DFT results

| formula | space group | method | remark | calculated bandgap [eV] | measured |
|---|---|---|---|---|---|
| BaInReO6 | P-6c2, hexagonal | r2SCANh | - | 2.61 | - |
| magnesium selenide | P4/nmm, tetragonal | DD-RSH-CAM with spin-orbit coupling | - | 3.75 | MgSe (zinc blende, F-43m): band gap 4.05 eV (300 K) |
| YInTiO5 | P-4m2 | r2SCAN meta-GGA | - | 1.85 | - |
| Tl2S | P63/mmc | r2SCAN+rVV10 | - | 0.00 | Tl2S (R-3): band gap 1.2 eV |
| Cu3SF | Pnma | r2SCAN+rVV10 | - | 0.19 | - |
| Zr2O4(CO2) | P-1 | r2SCAN+rVV10 | - | 4.31 | - |
| dilithium peroxide | C2/m, monoclinic | r2SCAN meta-GGA | - | 3.28 | Li2O2 (P63/mmc): optical gap 3.0 eV (powder, 295 K, UV/Vis diffuse reflectance) |
| InCr2BS6 | R-3, rhombohedral | r2SCAN+rVV10 | - | 1.67 | - |
| Cu2VO5 | Pnma, orthorhombic | r2SCAN meta-GGA | - | 0.17 | - |
| AgMnSbO4F2 | P-1, triclinic | r2SCAN+U+rVV10 | - | 0.83 | - |
| Bi12NiO20 | I23, cubic | HSE06 hybrid DFT | - | 0.92 | - |
| SbB2O3F3 | P-1, triclinic | HSE06 hybrid DFT | - | 6.17 | - |
| Mo16Co13Si19 | Amm2 | r2SCAN meta-GGA | - | 0.00 | - |
| FeTcF7 | C2221, orthorhombic | r2SCAN+U+rVV10 | - | 1.22 | - |
| Mg2NbN3 | C2/m | HSE06 hybrid DFT | - | 1.78 | - |
| CrMn2Pd | Pmma, orthorhombic | r2SCAN meta-GGA | - | 0.00 | - |
| CsCuMoS4 | I-4 | HSE06 hybrid DFT | - | 2.17 | - |
| Ge2NbO6 | C2/m, monoclinic | r2SCAN meta-GGA | - | 0.74 | - |
| AcBN2 | P-1 | HSE06 hybrid DFT | - | 3.14 | - |
| vanadium(II) phosphate | Cmce, orthorhombic | HSE06 hybrid DFT | - | 3.59 | - |
| MgHfN2 | I41/amd, tetragonal | r2SCAN meta-GGA | - | 1.19 | - |
| Co2Sn13 | P-1, triclinic | r2SCAN meta-GGA | - | 0.00 | - |
| zinc telluride | Im-3, cubic | HSE06 hybrid DFT | - | 2.09 | ZnTe (cubic, F-43m): band gap 2.25 eV (300 K) |
| Ba2SmMgN3 | Cm, monoclinic | r2SCAN meta-GGA | 4f levels left out | 0.00 | - |
| GeRu2O5 | P63/mmc, hexagonal | r2SCAN meta-GGA | - | 0.00 | - |
| MnCoGe | P4/nmm, tetragonal | r2SCAN meta-GGA | - | 0.00 | - |
| Y3MoN5 | P21/c, monoclinic | r2SCAN meta-GGA | - | 1.54 | - |
| lithium nitrate | R-3c, rhombohedral | GW (G0W0 from r2SCAN) | - | 7.35 | - |
| Co2MnO5(OH) | P1, triclinic | HSE06 hybrid DFT | - | 2.38 | - |
| OsSbTe | Pbca, orthorhombic | G0W0 with spin-orbit coupling | - | 0.79 | - |
| Hf5Nb3 | Pmmn, orthorhombic | r2SCAN meta-GGA | - | 0.00 | - |
| Rb2SbCl6 | P4/mmm, tetragonal | HSEsol | - | 0.70 | - |